{"compound": "Ag2CuSnTe4", "space_group": "Ama2, #40", "method": "PET-OMat-S (machine-learned potential)", "average volume per atom [Å³/atom]": 32}
{"compound": "Cu4NiSi2S7", "space_group": "C2, #5", "method": "r2SCAN", "average volume per atom [Å³/atom]": 17, "experiment": "volume 17.69 Å³/atom (diffraction)"}
{"compound": "AlI2Br", "space_group": "C2/m, #12", "method": "rev-vdW-DF2", "average volume per atom [Å³/atom]": 40}
{"compound": "C2HI5", "space_group": "Pnma", "system": "at 1.5 GPa", "method": "r2SCAN+D3(BJ)", "hole conductivity effective mass (directional harmonic mean) [mₑ]": 1.517}
{"compound": "La2BiTe", "space_group": "Cmme", "system": "-0.75% biaxial strain in the (001) plane", "method": "r2SCAN", "DOS within ~0.4 eV of E_F [states/eV per atom]": 0.514, "energy relative to the unstrained structure [meV per atom]": 1.238, "average in-plane stress (tensile positive) [GPa]": -0.751}
{"compound": "SnSiO4", "space_group": "P312, #149", "system": "ε_biax = +3% in the (0001) plane", "method": "CHGNet 0.3.0 (machine-learned potential)", "energy relative to the unstrained structure [meV per atom]": 15.09, "average in-plane stress (tensile positive) [GPa]": 4.131}
{"compound": "Ni3Te4", "space_group": "C2/m, #12", "method": "r2SCAN", "DOS within ~0.2 eV of E_F [states/eV per atom]": 0.564}
{"compound": "layered perovskite distrontium ruthenate", "space_group": "I4/mmm, #139", "method": "SCAN", "DOS within ~0.2 eV of E_F [states/eV per atom]": 0.490}
{"compound": "CsHTe", "space_group": "P2_1/m, #11", "system": "external pressure of 1 GPa", "method": "DD-r2SCANH", "calculated E_g [eV]": 3.0}
{"compound": "Cs2NaSmCl6", "space_group": "Fm-3m", "system": "at 8 GPa", "method": "r2SCAN", "net magnetization [μ_B/atom]": 0.5}
{"compound": "Ta3Nb4Co6", "space_group": "R-3m, #166", "method": "MACE-MPA-0 (machine-learned potential)", "remark": "without LO-TO splitting", "highest-frequency Γ mode without LO–TO splitting [cm-1]": 259}
{"compound": "Ti3Ni13", "space_group": "P-6m2", "method": "MACE-MPA-0 (machine-learned potential)", "average volume per atom [Å³/atom]": 12}
{"compound": "ZrNi2Si2", "space_group": "I4/mmm", "method": "HSE12", "DOS within ~0.2 eV of E_F [states/eV per atom]": 0.316}
{"compound": "Rh2Al3In3", "space_group": "Pmc2_1, #26", "system": "external pressure of 6 GPa", "method": "v2-sregTM", "DOS within ~0.4 eV of E_F [states/eV per atom]": 0.347}
{"compound": "Hf2Mn3Ga", "space_group": "R-3m, #166", "system": "external pressure of 5 GPa", "method": "r2SCAN", "a [Å]": 4.837, "unit-cell parameter c [Å]": 12.38, "ρ [g/cc]": 11.75, "mean nearest-neighbour distance [Å]": 2.568, "minimum first-shell distance around Ga [Å]": 2.491, "distance from gallium to the furthest atom in its first coordination sphere [Å]": 2.491}
{"compound": "In3Al2B3P8", "space_group": "P222", "system": "+2% biaxial strain in the (010) plane", "method": "PBEsol", "calculated E_g [eV]": 0.6}
{"compound": "LaNi2TaO6", "space_group": "R3, #146", "method": "PBEsol", "bulk modulus B [GPa]": 143}
{"compound": "Co2Cu5Al", "space_group": "R-3m, #166", "system": "+1.5% [0001] uniaxial strain", "method": "PBEsol", "DOS within ~0.2 eV of E_F [states/eV per atom]": 0.625, "spin polarization around the Fermi energy [%]": -44.49, "maximum site-projected spin moment [μ_B]": 1.590, "energy relative to the unstrained structure [meV per atom]": 2.016, "σ (uniaxial, tension positive) [GPa]": 3.757}
{"compound": "Ba3Al2In4", "space_group": "C2/m, #12", "system": "external pressure of 1.5 GPa", "method": "HISS", "calculated E_g [eV]": 0.0}
{"compound": "MoAu2", "space_group": "Cmcm, #63", "system": "in the unit cell of MoPd2", "method": "N12", "DOS within ~0.2 eV of E_F [states/eV per atom]": 0.800}
{"compound": "Sr2PtCoSi2", "space_group": "P-4m2, #115", "system": "ε_biax = +0.8% in the (001) plane", "method": "OFR2", "average volume per atom [Å³/atom]": 23}
{"compound": "HfCuF6", "space_group": "R-3m, #166", "system": "in the unit cell of HfAgF6", "method": "TASK", "net magnetization [μ_B/atom]": 0.1}
{"compound": "Ba2Cu2AsSbF2", "space_group": "P4mm, #99", "system": "ε_biax = +1.2% in the (001) plane", "method": "HSE06", "DOS within ~0.2 eV of E_F [states/eV per atom]": 0.244}
{"compound": "Rh3AgCu2Al2", "space_group": "Pmmm, #47", "method": "PBEsol", "softest optical mode frequency at q = 0 (negative if unstable) [cm-1]": 82.29}
{"compound": "BaPdCl6", "space_group": "R-3m", "method": "r2SCAN+D3(BJ)", "ρ [g/cc]": 3.776, "mean nearest-neighbour distance [Å]": 2.436, "unit-cell parameter c [Å]": 7.978, "mean Ba-site bond distance (CN = 6) [Å]": 3.213}
{"compound": "Mg3NiO4", "space_group": "Cmmm, #65", "method": "PBEsol+DMFT", "maximum dynamically screened moment of a d shell in the paramagnetic state [μ_B]": 1.886, "instantaneous d-shell moment (maximum over sites) [μ_B]": 1.914}
{"compound": "Pt5InGe", "space_group": "P4/mmm", "method": "HSE06", "formation enthalpy [eV/atom]": -0.6}
{"compound": "TiNb15", "space_group": "Pm-3m", "method": "HSE06", "calculated E_g [eV]": 0.0}
{"compound": "Ta2VSiC4", "space_group": "P3m1, #156", "method": "PET-OMAD-S (machine-learned potential)", "average volume per atom [Å³/atom]": 12}
{"compound": "Ga4PBi3", "space_group": "R3m, #160", "system": "in the unit cell of Ga4AsBi3", "method": "PBEsol", "DOS within ~0.2 eV of E_F [states/eV per atom]": 0.122}
{"compound": "C5H5NSe3", "space_group": "P-1, #2", "method": "r2SCAN+D3(BJ)", "remark": "doubtful", "average high-frequency dielectric constant": 4.421, "directionally averaged long-wavelength refractive index": 2.103}
{"compound": "Sc5HfMn4", "space_group": "P4/mmm, #123", "method": "HSE06", "DOS within ~0.2 eV of E_F [states/eV per atom]": 0.718, "spin polarization around the Fermi energy [%]": -15.25, "maximum site-projected spin moment [μ_B]": 4.436}